- monoclinic ZrHf2PdSi4 (zirconium hafnium palladium silicide) (Pm, monoclinic): PET-OMat-S (machine-learned potential) volume 17.0 A^3/atom
- hexagonal LiScSeS (P-6m2, hexagonal), SL with (m, n) = (1, 1): DFT (LDA) m_h* (harmonic average over directions) 0.635 m0
- Bi2Te2S, sheet, 2L, parallel, top-layer Te over bottom-layer S: RPBE+D3 ionisation energy 5.19 eV
- InGaTe2 (indium gallium telluride), sheet, bilayer, 180° twist, Te on top of In: SCAN (remark: doubtful) conduction band minimum below the vacuum level 4.36 eV
- orthorhombic Ta2Mo intermetallic (Fmmm, orthorhombic): DFT (r2SCAN) (remark: doubtful: it includes the strain energy of another functional's geometry) E_f -0.07 eV per atom
- trigonal AlGaPAs (P3m1, trigonal), SL with (m, n) = (3, 3): DFT (LDA) theoretical E_g 1.12 eV
- cubic WNbMo2 intermetallic (Fm-3m, cubic): RPBE (remark: doubtful: it includes the strain energy of another functional's geometry) E_f -0.11 eV per atom
- orthorhombic HfZrV2Si2Ge2 (Pmm2, orthorhombic), SL with (m, n) = (2, 2): DFT (LDA) E_f -0.36 eV per atom
- monoclinic HfZrNb2S8 (hafnium zirconium niobium sulfide) (P2/m, monoclinic): r2SCAN+rVV10 DOS near E_F (about ±0.4 eV) 0.373 states/eV per atom
- TiVMo2N4 (P-6m2), 1 + 1 superlattice: PET-OMat-S (machine-learned potential) E_f -0.97 eV per atom
- Mo4S4Se3Te (Pm): rSCAN (remark: doubtful: it includes the strain energy of another functional's geometry) E_f -0.80 eV per atom
- InGaO2, sheet: HSE03 (remark: doubtful) ionisation energy 7.91 eV
- marcasite-type ruthenium diantimonide: PET-OMat-S (machine-learned potential) E_f -0.22 eV per atom [experiment: formation enthalpy -50.4 kJ/mol (give or take 0.016, by direct synthesis calorimetry)]
- Al2SbAs (P-4m2), 1 + 1 superlattice: PET-OMAD-S (machine-learned potential) E_f -0.25 eV per atom
- hexagonal TiMoSiGe (P-6m2, hexagonal), SL with (m, n) = (4, 4): PET-OMAD-S (machine-learned potential) volume 15.2 A^3/atom
- orthorhombic CsSnClI2 (Pmmm, orthorhombic): DFT-PBEsol electron band mass 0.78 m0
- monoclinic Ir2Cu3Ni3 intermetallic (P2/m, monoclinic), SL with (m, n) = (1, 1): r2SCAN+rVV10 theoretical E_g 0.00 eV
- PbHgTe2 (lead mercury telluride), sheet, bilayer, 0° twist, Te atop Te: r2SCAN+D3(BJ) (remark: doubtful) ionisation energy 5.30 eV
- Cd2AsI, sheet, 2L, θ = 0°, I-over-hollow registry: PBE+D3(BJ) (remark: doubtful) conduction band minimum below the vacuum level 4.11 eV
- tetragonal Ag2In5Sn intermetallic (P4mm, tetragonal): DFT (r2SCAN) crystal density 7.983 g/cc, ⟨d_NN⟩ 3.071 Å, unit cell dimension a 3.222 Å, c-axis length 18.21 Å, mean nearest-neighbour (NN) distance of silver for a coordination number of 12 3.091 Å
- TaS2 (tantalum disulphide), sheet, bilayer, 180° twist, S on top of Ta: DFT (LDA) DOS near E_F (about ±0.2 eV) 0.501 states/eV per atom
- orthorhombic Ge2SSe (Pmc2_1, orthorhombic): rVV10 volume 23.7 A^3/atom
- tetragonal Mg3Sb2As2P2 (P-42m, tetragonal), SL with (m, n) = (2, 2): PET-OMAD-S (machine-learned potential) E_f -0.09 eV per atom
- Al2Ga2P2AsSb (C2), 1 + 1 superlattice: GFN1-xTB (tight binding) modulus of rigidity (Hill average) 30.66 GPa, E_Hill 79.90 GPa, maximum zone-centre phonon frequency ω_max of the modelled cell 399.4 cm-1, polycrystalline Poisson's ratio ν (Hill average) 0.303, empirically estimated Vickers hardness 4.630 GPa, polycrystalline longitudinal sound velocity 5.168 km s⁻¹